We ran HSE06 on In3AlP3As (Cm) and found that its lattice constant a is 8.268 Å, its lattice constant b is 8.254 Å, its lattice constant c is 7.138 Å, its density is 4.500 g/cm³, its mean distance to the nearest neighbour is 2.456 Å and its β of the conventional cell is 125.2 °. When Sr2AsCl (R-3m, No. 166) (+2% biaxial strain in the (0001) plane) is calculated with r²SCAN, the lattice constant a is 4.603 Å, the lattice constant c is 20.89 Å, the density is 3.712 g/cm³, the mean distance to the nearest neighbour is 3.131 Å, the shortest distance from Sr to its first shell of neighbours is 3.081 Å and the longest distance from Sr to its first shell of neighbours is 3.280 Å. We ran r²SCAN on Zr3Ti3Ge2As (P-62m) and found that its lattice constant a is 7.041 Å, its lattice constant c is 3.762 Å, its density is 6.553 g/cm³, its mean distance to the nearest neighbour is 2.690 Å, its shortest distance from Ge to its first shell of neighbours is 2.699 Å and its longest distance from Ge to its first shell of neighbours is 2.849 Å. We ran r²SCAN on PbIrRuO6 (P312, No. 149) (at 8 GPa) and found that its lattice constant a is 5.244 Å, its lattice constant c is 4.668 Å, its density is 8.910 g/cm³, its mean distance to the nearest neighbour is 1.984 Å and its mean distance from the Ir site to its 6 nearest neighbours is 1.947 Å. When Lu2Ba3S6 (I4/mmm, No. 139) is calculated with r²SCAN, the lattice constant a is 5.076 Å, the lattice constant c is 25.06 Å, the density is 4.908 g/cm³ and the mean distance to the nearest neighbour is 2.698 Å. We ran HSE06 on MgBaOPo (P6_3mc, No. 186) (+3% biaxial strain in the (0001) plane) and found that its lattice constant a is 4.582 Å, its lattice constant c is 13.03 Å, its density is 5.422 g/cm³, its mean distance to the nearest neighbour is 2.353 Å, its shortest distance from O to its first shell of neighbours is 1.887 Å and its longest distance from O to its first shell of neighbours is 1.887 Å. We ran r²SCAN on Sn4SrSe5 (Immm, No. 71) and found that its lattice constant a is 4.304 Å, its lattice constant b is 6.077 Å, its lattice constant c is 21.55 Å, its density is 5.642 g/cm³, its mean distance to the nearest neighbour is 3.017 Å and its mean distance from Se to its 6 nearest neighbours is 3.043 Å. Measurements on CaSb2 (P21/m) find a = 4.74, b = 4.18, c = 9.071 Å (monoclinic, 300 K, powder XRD, on the paper's own axes). We ran PBEsol on CaSb2 (P2_1/m, No. 11) and found that its lattice constant a is 4.592 Å, its lattice constant b is 4.284 Å, its lattice constant c is 8.568 Å, its density is 5.803 g/cm³, its mean distance to the nearest neighbour is 3.105 Å and its mean distance from Ca to its 10 nearest neighbours is 3.314 Å. When Mg5Sr (P6/mmm, No. 191) is calculated with r²SCAN, the lattice constant a is 6.191 Å, the lattice constant c is 5.036 Å, the density is 2.078 g/cm³ and the mean distance to the nearest neighbour is 3.169 Å. When Sn4PbSeTe4 (I4mm, No. 107) is calculated with r²SCAN, the lattice constant a is 4.493 Å, the lattice constant c is 32.03 Å, the density is 6.532 g/cm³ and the mean distance to the nearest neighbour is 2.986 Å. When In6AlAs6Sb (R3m) (at 2 GPa) is calculated with r²SCAN, the lattice constant a is 4.272 Å, the lattice constant c is 73.48 Å, the density is 5.522 g/cm³, the mean distance to the nearest neighbour is 2.593 Å, the shortest distance from As to its first shell of neighbours is 2.430 Å and the longest distance from As to its first shell of neighbours is 2.619 Å. When ordered AlP0.25As0.75 (Amm2, No. 38) (at 2 GPa) is calculated with r²SCAN, the lattice constant a is 3.946 Å, the lattice constant b is 7.892 Å, the lattice constant c is 11.16 Å, the density is 3.476 g/cm³, the mean distance to the nearest neighbour is 2.398 Å and the shortest distance from As to its first shell of neighbours is 2.419 Å. We ran r²SCAN on YZnPO (P4/nmm) and found that its lattice constant a is 3.882 Å, its lattice constant c is 8.669 Å, its density is 5.115 g/cm³ and its mean distance to the nearest neighbour is 2.344 Å. We ran r²SCAN on FeYSi2 (C2/m, No. 12) and found that its lattice constant a is 6.722 Å, its lattice constant b is 3.873 Å, its lattice constant c is 5.460 Å, its density is 5.144 g/cm³, its mean distance to the nearest neighbour is 2.470 Å and its mean distance from Y to its 20 nearest neighbours is 3.357 Å. We ran r²SCAN on SrRu2GaAs (I4mm) and found that its lattice constant a is 4.334 Å, its lattice constant c is 10.30 Å, its density is 7.454 g/cm³, its mean distance to the nearest neighbour is 2.607 Å and its mean distance from Ga to its 4 nearest neighbours is 2.454 Å. When TiPtCu4 (F-43m) is calculated with r²SCAN, the lattice constant a is 6.721 Å, the density is 10.88 g/cm³, the mean distance to the nearest neighbour is 2.511 Å, the shortest distance from Pt to its first shell of neighbours is 2.786 Å and the longest distance from Pt to its first shell of neighbours is 2.910 Å. When ordered Sn0.125Si0.875 (I-42m, No. 121) is calculated with r²SCAN, the lattice constant a is 5.577 Å, the lattice constant c is 11.13 Å, the density is 3.024 g/cm³, the mean distance to the nearest neighbour is 2.382 Å, the shortest distance from Sn to its first shell of neighbours is 2.560 Å and the longest distance from Sn to its first shell of neighbours is 2.560 Å. When Sr4AsBiO (I4mm, No. 107) is calculated with HSE06, the lattice constant a is 4.903 Å, the lattice constant c is 17.40 Å, the density is 5.163 g/cm³, the mean distance to the nearest neighbour is 2.786 Å and the mean distance from Sr to its nearest neighbour is 2.627 Å. When RhTi3 (Cmcm, No. 63) is calculated with r²SCAN, the lattice constant a is 6.389 Å, the lattice constant b is 8.899 Å, the lattice constant c is 4.395 Å, the density is 6.553 g/cm³ and the mean distance to the nearest neighbour is 2.634 Å. When GaInCdSe2Te2 (C2, No. 5) (+2.4% uniaxial strain along [001]) is calculated with r²SCAN, the lattice constant a is 8.650 Å, the lattice constant b is 11.32 Å, the lattice constant c is 6.306 Å, the density is 5.310 g/cm³, the mean distance to the nearest neighbour is 2.552 Å and the shortest distance from In to its first shell of neighbours is 2.630 Å. When Ni2Ti (Fd-3m, No. 227) is calculated with r²SCAN, the lattice constant a is 6.646 Å, the density is 7.479 g/cm³, the mean distance to the nearest neighbour is 2.485 Å, the shortest distance from Ni to its first shell of neighbours is 2.350 Å and the longest distance from Ni to its first shell of neighbours is 2.350 Å. When Cu3AsSe4 (sphalerite) at ambient pressure is measured, the density is 5.61 g/cm³ (experimental). We ran r²SCAN on Cu3AsSe4 (P-43m) (at 1.5 GPa) and found that its lattice constant a is 5.518 Å, its density is 5.746 g/cm³, its mean distance to the nearest neighbour is 2.378 Å, its shortest distance from Se to its first shell of neighbours is 2.365 Å, its longest distance from Se to its first shell of neighbours is 2.467 Å and its change in volume is -2.078 %. When Al2CoLaMg (P4/mmm, No. 123) is calculated with r²SCAN, the lattice constant a is 4.574 Å, the lattice constant c is 4.761 Å, the density is 4.604 g/cm³ and the mean distance to the nearest neighbour is 2.495 Å. We ran r²SCAN on CdMgSSe (P3m1, No. 156) (at 1 GPa) and found that its lattice constant a is 4.163 Å, its lattice constant c is 20.27 Å, its density is 4.056 g/cm³, its mean distance to the nearest neighbour is 2.534 Å, its shortest distance from Cd to its first shell of neighbours is 2.531 Å and its longest distance from Cd to its first shell of neighbours is 2.605 Å. When CrSiTe3 (R-3) is measured, a = 6.761, c = 20.665 Å (trigonal layered van der Waals, 300 K, hexagonal setting, synchrotron powder XRD) and the density is 5.621 g/cm³ (hexagonal, calculated from X-ray cell). We ran r2SCAN+D3(BJ) on CrSiTe3 (R-3, No. 148) and found that its lattice constant a is 6.797 Å, its lattice constant c is 20.79 Å, its density is 5.544 g/cm³, its mean distance to the nearest neighbour is 2.520 Å and its mean distance from Cr to its 6 nearest neighbours is 2.778 Å. Experimentally, CuAlO2 (P63/mmc) has a = 2.863, c = 11.314 Å. Experimentally, CuAlO2 (delafossite, R-3m) has a density of 5.06 g/cm³. We ran r²SCAN on 2H-CuAlO2 (P63/mmc) and found that its lattice constant a is 2.843 Å, its lattice constant c is 11.32 Å, its density is 5.138 g/cm³, its mean distance to the nearest neighbour is 1.875 Å, its shortest distance from Al to its first shell of neighbours is 1.903 Å and its longest distance from Al to its first shell of neighbours is 1.903 Å. We ran r²SCAN on Zn3CdO2S2 (C2) (+3% biaxial strain in the (001) plane) and found that its lattice constant a is 11.47 Å, its lattice constant b is 5.203 Å, its lattice constant c is 4.943 Å, its density is 5.034 g/cm³, its mean distance to the nearest neighbour is 2.118 Å and its shortest distance from Cd to its first shell of neighbours is 2.227 Å. We ran r²SCAN on MoW2GeC4 (P3m1, No. 156) (+1% biaxial strain in the (11-20) plane) and found that its lattice constant a is 3.190 Å, its lattice constant c is 11.65 Å, its density is 9.553 g/cm³, its mean distance to the nearest neighbour is 1.996 Å, its shortest distance from C to its first shell of neighbours is 1.945 Å and its longest distance from C to its first shell of neighbours is 2.105 Å. Measurements on Sn2Pt (Fm-3m) find a = 6.432 Å (polycrystal, Guinier powder XRD). We ran r²SCAN on fluorite-type Sn2Pt (Fm-3m, No. 225) and found that its lattice constant a is 6.477 Å, its density is 10.57 g/cm³ and its mean distance to the nearest neighbour is 2.804 Å. We ran r²SCAN on ZrTaSi (I4/mmm, No. 139) and found that its lattice constant a is 3.791 Å, its lattice constant c is 14.69 Å, its density is 9.446 g/cm³, its mean distance to the nearest neighbour is 2.615 Å and its mean distance from Zr to its 8 nearest neighbours is 2.752 Å. We ran PBEsol on HgBaAsH (P4/nmm, No. 129) (-0.5% biaxial strain in the (001) plane) and found that its lattice constant a is 4.507 Å, its lattice constant c is 8.510 Å, its density is 7.952 g/cm³, its mean distance to the nearest neighbour is 2.713 Å, its shortest distance from H to its first shell of neighbours is 2.613 Å and its longest distance from H to its first shell of neighbours is 2.613 Å. When Rh6Al2B (Fm-3m) is calculated with r²SCAN, the lattice constant a is 7.805 Å, the density is 9.532 g/cm³ and the mean distance to the nearest neighbour is 2.180 Å.